| Crystal | Space group | System | Functional | Remark | Computed band gap [eV] | expt. |
|---|---|---|---|---|---|---|
| BAl2P3 | I-4m2 | - | HSE06@PBE | - | 1.68 | - |
| Al2BAs3 | I-4m2 | -1.5% (110) biaxial strain | WC | - | 0.56 | - |
| AgAl3 | R-3m | on the lattice of NiAl3 | LDA | - | 0.00 | - |
| Ga2PAs | R-3m | - | LDA | - | 0.00 | Ga2PAs (alloy, F-43m): band gap = 2.0 eV (300 K) |
| fcc Ir | Fm-3m | +3.6% axial strain in the [001] direction | PBEsol | - | 0.00 | unstrained Ir (Fm-3m): band gap = 0 eV (a metal, no gap) |
| tetragonal PbTiO3 | P4mm | ε_biax = +2.4% in the (001) plane, all other strains zero | PW91+SOC | doubtful: it relaxed to a cell whose proportions differ from the given one's by over 8% | 1.93 | - |
| Zn3HgSe4 | P-43m | - | HSE06 | - | 1.72 | - |
| B2AsSb | P-4m2 | -2.25% biaxial strain in the (001) plane, other dimensions held | PBE0 | - | 1.91 | - |
| Li3Au | Fm-3m | +3% axial strain in the [001] direction | r2SCAN | - | 0.00 | - |
| ScGaAl2N4 | P-42m | +3.6% (001) biaxial strain | HSE06 | - | 4.12 | - |
| zinc-blende ZnS | F-43m | - | revPBE | - | 2.34 | band gap = 3.8 eV (sphalerite, p-type) |
| InAlP2 | P3m1 | ε_biax = +1.6% in the (0001) plane, all other strains zero | HSE06@PBE | - | 2.26 | Al0.5In0.5P (alloy, F-43m): smallest direct gap = 2.61 eV (film, 6e+17 carriers per cm³, p-type cladding layer in laser structure, photoreflectance) |
| CoCuAl3 | P3m1 | - | revPBE | - | 0.00 | - |
| AlBP2 | P3m1 | +1.5% uniaxial strain along [1-100] | PBE | - | 0.44 | - |
| KO3Br | R3m | ε_biax = +3.6% in the (0001) plane, all other strains zero | HSE06 | doubtful: the step to a band edge, which was taken from another method's bands, may not hold here | 5.41 | - |
| TiV2CN2 | P-6m2 | on the lattice of TiW2CN2 | PBE | - | 0.00 | - |
| InB3N4 | P-43m | -0.75% (001) biaxial strain | GW (G0W0@PBE) | - | 4.52 | - |
| half-Heusler LiAlSi | - | - | HSE06 | - | 0.69 | - |
| B3 ZnO | - | +2% axial strain along [001] at fixed cross-section | GW (G0W0@PBE) | - | 1.73 | unstrained ZnO (zinc blende, F-43m): band gap = 3.27 eV |
| Li2CN2 | I4/mmm | - | r2SCAN | - | 4.07 | - |
| sphalerite ZnSe | - | +2.4% (001) biaxial strain | GW (G0W0@PBE) | - | 2.18 | unstrained ZnSe (cubic, F-43m): band gap = 2.67 eV (300 K) |
| MoWSi4 | Cmmm | - | LDA (VWN) | - | 0.00 | - |
| zinc-blende BP | - | - | PBE+D3 | - | 1.30 | band gap = 2.0 eV (298 K) |
| HfTi3H8 | I4/mmm | - | PBEsol | - | 0.00 | - |
| GeSiC2 | P-4m2 | +1% biaxial strain in the (100) plane | PBEsol | - | 1.30 | - |
| Ru3Pd | Pm-3m | - | PBE | - | 0.00 | - |
| LuNi2Ga2 | I4/mmm | - | LDA | - | 0.00 | - |
| HfWSi | P3m1 | - | PBE | - | 0.00 | - |
| TlBiTe2 | C2/m | - | rev-vdW-DF2 | - | 0.39 | - |
| TiTaN | P3m1 | lattice fixed to that of TiWN | r2SCAN | - | 0.00 | - |
| ScGaAlN3 | P3m1 | lattice fixed to that of ScInAlN3 | PW91 | - | 1.37 | - |
| RuO2 | P42/mnm | +1% axial strain in the [110] direction | PBEsol | - | 0.00 | unstrained RuO2 (P42/mnm): band gap = 0 eV (a metal, no gap) |